Calculated properties

Crystal & Symmetry & System & Theory & Remark & Result & experimental value \\
\hline
Ga4Te3Se & P3m1 & neutral Se-on-Ga antisite (site 4 of 4), under +2.25% of biaxial strain in the (0001) plane, 32-atom cell & PBE+D3(BJ) & doubtful: the moment doesn't fit the electron count, so bands are partly filled on this k-mesh & total spin moment per cell 0.890 μ_B; largest on-site spin moment 0.213 μ_B & - \\
InAl2Sb3 & P1 & - & DFT (PBE) & - & calculated widest DOS gap near the Fermi level E_F 0.509 eV; calculated energy of the lowest unoccupied state relative to the highest occupied state 0.509 eV & - \\
WMoAs2I2 & - & sheet & revPBE & doubtful & vacuum work function 3.0 eV & - \\
AlN₂Sc & #156 & (112̄0)-oriented surface, 10.0 Å slab & r²SCAN+rVV10 & - & ionization potential (IP) 4.5 eV & - \\
BiGeSbTe₄ & - & freestanding sheet & SCAN & doubtful & ionization potential (IP) 4.7 eV & - \\
CrN₂Ti & #123 & (110)-oriented surface, 4.2 Å slab & DFT (PBEsol) & - & γ_surf 1.3 J/m^2 & - \\
HfZrN2Cl2 & - & In substituting for Zr in a sheet, 1 in 4 & DFT (PBEsol) & doubtful & ionization potential (IP) 6.8 eV & - \\
MgN₂Si & #166 & - & PBE0 & - & calculated widest DOS gap near the Fermi level E_F 6.565 eV; calculated energy of the lowest unoccupied state relative to the highest occupied state 6.565 eV & MgN2Si (wurtzite-type superstructure, orthorhombic, Pna21): band gap 5.6 eV (powder, X-ray absorption and emission spectroscopy) \\